With PET-MAD-S 1.6+D3(BJ) (machine-learned potential), we obtain for naphthalene (C10H8) a ΔE_f of -0.03 eV atom⁻¹. When C10H8 (P21/c) is measured, the formation enthalpy is 78.53 kJ/mol (298.15 K, combustion calorimetry).
With PBEsol, we obtain for Cs2AgBiBr6 (cesium silver bismuth bromide) in Fm-3m (+2% equibiaxial strain in (111)) a volume per atom of 35.6 Å3/atom.
Calculations on CuCr2S4 (copper thiochromite) in P2/m with PBEsol yield a computed energy gap of 0.00 eV. In the lab, CuCr2S4 (spinel, Fd-3m) shows a band gap of 0 eV (metallic, no gap).
With PBEsol, we obtain for Al4CoMnO8 in F-43m (remark: not the ground state) a softest optical mode frequency at q = 0 (negative if unstable) of 194.2 cm⁻¹.